Compound; Symmetry; Method; Atomic volume [Å^3/atom]; experimental value
V12P7; P-6; r²SCAN; 13; -
orthorhombic Ta8Cr3O24; Pmm2; r²SCAN+U; 12; -
orthorhombic Cs2H2Cl3F; Fmm2; r²SCAN+rVV10; 27; -
orthorhombic Zn2ScY3; Pmc2_1; r²SCAN; 24; -
orthorhombic NiTaB2; Pnma; r²SCAN; 9; volume = 9.58 Å³/atom (diffraction)
orthorhombic Er2S3O12; Pbcn; r²SCAN; 16; volume = 16.20 Å³/atom (diffraction)
Ta6Nb5Al; Immm; r²SCAN; 18; -
monoclinic Bi6Y5Ca; C2/m; r²SCAN+rVV10; 32; -